Simulation summary

PET-OMat-S+D3(BJ) (machine-learned potential) run on NiLi2Mn2O6 [R3] finished: B0 = 103 GPa
PET-OMat-S (machine-learned potential) run on SmAu₂Ge₂ [I4/mmm] finished: B0 = 90 GPa
DFT (PBEsol) run on ZnHg₃S₂Se₂ [Fmm2] finished: B0 = 59 GPa
DFT (r2SCAN) run on MgHf3N4 [Pm-3m] finished: B0 = 259 GPa
DFT (PBEsol) run on Cs₂SiCl₅Br [I4mm] finished: B0 = 12 GPa
DFT (PBEsol) run on Mo₂Al₃ [I4/mmm] finished: B0 = 153 GPa
PET-MAD-S 1.6 (machine-learned potential) run on Ti₂NbN₃ [Immm] finished: B0 = 265 GPa
BEEF-vdW run on TaRh [P4/mmm] finished: B0 = 233 GPa
MACE-MPA-0+D3(BJ) (machine-learned potential) run on Ga₃AlN₃P [Ima2] finished: B0 = 117 GPa
PET-OMat-S (machine-learned potential) run on SrCrFeP2 [I-4m2] finished: B0 = 72 GPa
MACE-MPA-0 (machine-learned potential) run on NdBiSbO4Br [I4/mmm] finished: B0 = 76 GPa
PET-OMat-S (machine-learned potential) run on PbSrPBr [R3m], at the lattice parameters of BaSrPBr finished: B0 = 9 GPa
PET-OMAD-S (machine-learned potential) run on Mg6Pd8PbAs [P2/m] finished: B0 = 105 GPa
PET-MAD-S 1.6 (machine-learned potential) run on Be₄CdTe₅ [P3m1] finished: B0 = 50 GPa
DFT (r2SCAN) run on CaSnS₃ [Cmcm] finished: B0 = 66 GPa
MACE-MPA-0 (machine-learned potential) run on Mn₃Pt₂Fe₃ [R3̄m] (remark: not the ground state) finished: B0 = 167 GPa
DFT (r2SCAN) run on BaSrMgLaTe₄ [P2/m] finished: B0 = 41 GPa
DFT (r2SCAN) run on Al₃NbO₇ [Pnma] (remark: doubtful: the cell is unstable against strain in DFT) finished: B0 = 59 GPa
DFT (r2SCAN) run on W₂RuAg [P4/mmm] finished: B0 = 275 GPa
MACE-MPA-0 (machine-learned potential) run on VNbMoRu3 [P4mm] finished: B0 = 223 GPa
DFT (PBEsol) run on TiFeNiGa [F-43m] (remark: not the ground state) finished: B0 = 188 GPa
hybrid DFT (HSE06) run on HfZrPtCo [F4̄3m] finished: B0 = 160 GPa
PET-OMat-S (machine-learned potential) run on WTaCo₈Al₂ [P3m1] finished: B0 = 194 GPa
PET-OMAD-S (machine-learned potential) run on InB₅N₃P₃ [Cm] finished: B0 = 128 GPa
DFT (r2SCAN) run on MnFePd2 [I4/mmm] (remark: not the ground state) finished: B0 = 155 GPa
DFT (PBEsol) run on Cs₂AuCuTe₂ [C2/m] finished: B0 = 13 GPa
BEEF-vdW run on Au6Si [P4/mmm] finished: B0 = 111 GPa
HSE03 run on Ba₆MgAg [I4/mmm] finished: B0 = 11 GPa
PET-OMat-S (machine-learned potential) run on Mn4CoAl5 [P4/mmm] finished: B0 = 146 GPa
vdW-DF-cx run on rhombohedral KNbO₃ [R3m] finished: B0 = 136 GPa [experiment: KNbO3 (Amm2): bulk modulus = 142 GPa (high-pressure X-ray diffraction)]
DFT (r2SCAN) run on TiTaIrRu₅ [Pmm2], at the lattice parameters of TiTaIrCo₅ finished: B0 = 602 GPa
r2SCAN+D3(BJ) run on C22H12O4 [P-1] finished: B0 = 12 GPa